Calculated properties

cubic antiperovskite Ca3NSn was studied in r2SCAN+rVV10, where its density equals 3.64 g/cm³, its energy above competing phases equals -3 meV/atom, its cohesive energy equals 3.97 eV/atom and its states at Fermi level equals 0.60 per eV per atom.
Within r2SCAN+rVV10, ClF2Rb (space group R-3m) is found to have an energy of formation of -1.8 eV per atom.
Se3Zr2 (space group R-3m) was studied in r2SCAN+D4, where its energy of formation equals -1.5 eV per atom.
Within hybrid DFT (HSE06), copper(I) iodide (CuI) (space group Fm-3m) is found to have a calculated least direct gap of 3.13 eV. As measured, CuI (F-43m) has a band gap of 2.95 eV.
Within r2SCAN, of the electrons alone, BiCaK (space group P4/nmm) is found to have a birefringence of 0.218 and a refractive index of 2.480.
Pd3Al2Ge4 (space group I4/mcm) was studied in DFT (r2SCAN), where its density equals 7.49 g/cm³, its energy above competing phases equals 277 meV/atom, its cohesive energy equals 4.12 eV/atom and its states at Fermi level equals 0.32 per eV per atom.
HfO3Sn (space group R3m) was studied in DFT (r2SCAN), where its density equals 7.97 g/cm³, its energy above competing phases equals 144 meV/atom and its cohesive energy equals 6.33 eV/atom.
wurtzite Ge0.5Si0.5 (space group P6_3mc) was studied in HSE06+D3, where its calculated least direct gap equals 1.17 eV, its density equals 4.04 g/cm³ and its energy above competing phases equals 31 meV/atom.